Task: estimate the r²SCAN result for SrB2O4 in C2/c.
Answer: atomic volume 12 Å³/atom
When SrB2O4 (Pbcn) is measured, the volume is 12.26 Å³/atom (293 K, diffraction).

Task: estimate the r2SCAN+rVV10 result for KGeAs in P63mc.
Answer: atomic volume 27 Å³/atom

Task: estimate the PBEsol result for the rubidium indium phosphide RbIn4P2 in I4/mmm.
Answer: atomic volume 31 Å³/atom

Task: estimate the r²SCAN result for CaIrSi2 in Cmcm.
Answer: atomic volume 18 Å³/atom

Task: estimate the r²SCAN result for KBaCu2Sb2 in P-3m1.
Answer: atomic volume 29 Å³/atom

Q: What does PBE give for intermetallic Zr2Sn in P4/nmm?
A: The atomic volume is 23 Å³/atom.

Q: What does r2SCAN+rVV10 give for the zirconium beryllium carbide Zr3Be2C4 in R-3m?
A: The atomic volume is 11 Å³/atom.

Task: estimate the r²SCAN result for the strontium yttrium arsenide Sr2Y3As3 in I4/mmm.
Answer: atomic volume 32 Å³/atom